Calculated properties

We ran DFT (r2SCAN) on Au2Cu2InSn (I4mm) (+2.25% [110]/[001] shear strain) and found that its mean nearest-neighbour (NN) spacing is 2.687 angstrom, its smallest first-neighbour distance of tin is 2.760 angstrom and its distance from tin to the furthest atom in its first coordination sphere is 2.972 angstrom.
When Co3Cu3Sn2 (Pmm2) is calculated with DFT-PBEsol, the V/N is 12.9 Å³ per atom.
We ran DFT (LDA) on Ti2InN (P63/mmc) and found that its V/N is 13.7 Å³ per atom.
When MgO (R-3m) (biaxially strained by +1% in the (0001) plane) is calculated with PET-MAD-S 1.6 (machine-learned potential), the strain energy is 2.361 meV per atom and the mean in-plane stress σ∥ (positive = tensile) is 3.950 GPa.
We ran DFT (r2SCAN) on BaSn5 (P6/mmm) (remark: doubtful) and found that its density of states within about 0.2 eV of the Fermi energy is 0.546 states/eV per atom.
We ran DFT-PBEsol on Rb (Im-3m) and found that its elastic stiffness constant C44 is 2.02 GPa and its ν_VRH is 0.358. In the lab, it shows a C44 of 1.71 GPa (cubic, single crystal, 170 K) and a Poisson's ratio of 0.352 (Voigt-Reuss-Hill average of measured elastic constants).
When HfCoNiSi2 (I-4m2) is calculated with PET-OMat-S (machine-learned potential), the lowest zone-center optical phonon frequency (negative if imaginary) is 135.1 cm-1.
We ran DFT-PBE on Al2AsSb (F-43m) (under biaxial strain of -1.5% in the (001) plane, other dimensions fixed) and found that its effective mass of electrons is 0.12 mₑ.
We ran DFT-PBE on Mn3SnN (R-3m) (biaxially strained by +1.5% in the (0001) plane) and found that its density of states within about 0.4 eV of the Fermi energy is 0.661 states/eV per atom, its maximum local spin moment is 2.740 Bohr magnetons, its strain energy is 4.109 meV per atom and its mean in-plane stress σ∥ (positive = tensile) is 3.576 GPa. Experimentally, unstrained Mn3SnN (T1 tetragonal (c/a > 1)) has an ordered moment of 3.5 μB (for Mn, Mn(III) site, approximate, preliminary data, neutron diffraction).
When CaSe2 (I4/mmm) is calculated with GW (G0W0 from PBE), the calculated bandgap is 1.09 eV.
We ran DFT-PBE on ScAlN2 (P3m1) (biaxially strained by +3% in the (0001) plane) and found that its V/N is 12.7 Å³ per atom.
When Nb4S5Se3 (P3m1) (biaxially strained by +1% in the (0001) plane) is calculated with r²SCAN+D3(BJ) (remark: doubtful), the density of states within about 0.4 eV of the Fermi energy is 0.680 states/eV per atom.
We ran DFT-PBEsol on In5Sn (C2/m) (biaxially strained by -1.5% in the (010) plane) and found that its V/N is 25.6 Å³ per atom.
We ran PET-OMAD-S (machine-learned potential) on In2AlP2Bi (P3m1) and found that its lowest zone-center optical phonon frequency (negative if imaginary) is 23.40 cm-1.
When Hf2ZrTiSi4 (Pm) is calculated with DFT (r2SCAN), the smallest first-neighbour distance of silicon is 2.429 angstrom and the distance from silicon to the furthest atom in its first coordination sphere is 2.905 angstrom.
When alpha-GeTe (R3m) (uniaxial [0001] strain of +1.2%) is calculated with DFT-PBEsol, the lowest zone-center optical phonon frequency (negative if imaginary) is 86.13 cm-1.
When TaNb6C7 (P-6m2) is calculated with PET-MAD-S 1.6 (machine-learned potential), the arithmetic mean of the Voigt and Reuss shear moduli is 76.48 GPa, the Young's modulus E in the Hill approximation is 206.3 GPa, the elastic stiffness constant C11 is 411.6 GPa, the elastic stiffness constant C12 is 138.8 GPa, the elastic stiffness constant C13 is 72.09 GPa and the elastic stiffness constant C33 is 679.6 GPa.
When ε-TiH2 (I4/mmm) is calculated with DFT (LDA), the density of states within about 0.2 eV of the Fermi energy is 0.384 states/eV per atom and the average Fermi velocity is 2.443 10⁵ m/s.
We ran MACE-MPA-0 (machine-learned potential) on SnHfO4 (Cmmm) (remark: without LO-TO splitting) and found that its highest-frequency Γ mode without LO–TO splitting is 732 cm-1.
We ran DFT (r2SCAN) on AgV3O2F6 (P21/c) and found that its magnetic moment is 0.50 μ_B/atom.
When Mn2NiCuSb2 (R3m) is calculated with RPBE, the density of states within about 0.2 eV of the Fermi energy is 0.367 states/eV per atom, the electron spin polarization in an energy window around EF is -0.25 % and the maximum local spin moment is 3.903 Bohr magnetons.
When InAl2P3 (I-4m2) (at the lattice parameters of InAl2As3) is calculated with PET-MAD-S 1.6+D3(BJ) (machine-learned potential), the bulk modulus B0 is 51 GPa.
We ran PBE+U on Ni3SeO6 (R3) (remark: not the ground state) and found that its maximum local spin moment is 1.805 Bohr magnetons.
When Mn2Co2N (P4/mmm) is calculated with DFT-PBEsol, the V/N is 10.1 Å³ per atom.